First-principles data

We ran PBEsol on KRhSe$_2$ (R$\bar{3}$m, #166) and found that its cell parameter a is 3.846 Å, its c is 20.88 Å, its crystal density is 5.584 g/cc and its mean nearest-neighbour (NN) spacing is 2.683 Å.
We ran MACE-MPA-0 (machine-learned potential) on Hf$_4$S (Pm$\bar{3}$m, #221) and found that its bulk modulus is 150 GPa.
We ran PET-OMAD-S (machine-learned potential) on Zr$_6$AlSi (P$\bar{6}$m2, #187) and found that its second-order elastic constant C$_{44}$ is 48.25 GPa and its Voigt-Reuss-Hill Poisson ratio ν$_{VRH}$ is 0.390.
We ran mTASK on O1-nickel dioxide (P$\bar{3}$m1, #164) (uniaxial [0001] strain of +1.5%) and found that its hole eff. mass (directional harmonic avg.) is 3.095 m_e.
We ran rev-vdW-DF2 on MoReS$_4$ (P2$_1$/m, #11) (under an applied pressure of 8 GPa) and found that its volume is 16.2 Å3/atom.
When MgZn2F6 (P-31m) is calculated with CHGNet 0.3.0 (machine-learned potential), the Voigt–Reuss–Hill shear modulus is 34.39 GPa, the modulus of elasticity (Hill average) is 91.74 GPa, the second-order elastic constant C$_{11}$ is 141.6 GPa, the second-order elastic constant C$_{12}$ is 82.06 GPa, the second-order elastic constant C$_{13}$ is 70.64 GPa and the second-order elastic constant C$_{33}$ is 110.5 GPa.
We ran r2SCAN+D3(BJ) on InAl$_5$P$_2$As$_4$ (P3m1, #156) (biaxially strained by -0.5% in the (0001) plane) and found that its electron effective mass is 0.34 m_e.
We ran AM05 on MgPd$_5$AlGa (I4mm, #107) (remark: doubtful: it includes the strain energy of another functional's geometry) and found that its formation enthalpy is -0.70 eV atom⁻¹.
When V$_2$Pt$_3$Zn (P4/mmm, #123) is calculated with r²SCAN, the density of electronic states g(E) within roughly 0.2 eV on either side of the Fermi level is 0.560 states/eV per atom.
We ran PBEsol+D3(BJ) on CClP (I4mm, #107) (under an applied pressure of 1.5 GPa) and found that its hole eff. mass (directional harmonic avg.) is 0.860 m_e, its second-order elastic constant C$_{11}$ is 14.47 GPa, its second-order elastic constant C$_{12}$ is 20.93 GPa, its second-order elastic constant C$_{13}$ is 9.12 GPa and its second-order elastic constant C$_{33}$ is 41.59 GPa.
We ran PBEsol+DMFT on MnPd2Ga (I4/mmm) and found that its max. long-lived d moment (PM state) is 3.813 μ_B and its instantaneous d-shell moment (maximum over sites) is 3.916 μ_B.
We ran v2-sregTM on PdTeI$_2$ (P2$_1$/m, #11) (+1.5% [100]/[010] shear strain) (remark: doubtful: this method may have relaxed the cell to another structure than the given one) and found that its computed VBM–CBM gap is 0.00 eV.
Experiment gives YVO4 (I41/amd) a band gap of 3.5 eV. When scheelite-type yttrium orthovanadate is calculated with DD-RSH-CAM, the computed minimum direct energy gap is 5.799 eV.
We ran HSE06+D3(BJ) on C12H14Cl4N4O2Pt (P-1) and found that its computed VBM–CBM gap is 2.71 eV.
In the lab, Mn2B (I4/mcm) shows a volume of 9.29 Å³/atom (diffraction). We ran PBEsol on dimanganese boride (I4/mcm, #140) and found that its volume is 8.6 Å3/atom.
When Cr$_2$Pd$_3$Pt$_3$ (Fmmm, #69) (ferromagnetic (010) planes stacked antiferromagnetically) is calculated with PBEsol, the density of electronic states g(E) within roughly 0.4 eV on either side of the Fermi level is 1.323 states/eV per atom and the largest local magnetic moment (spin contribution) is 2.785 μ_B.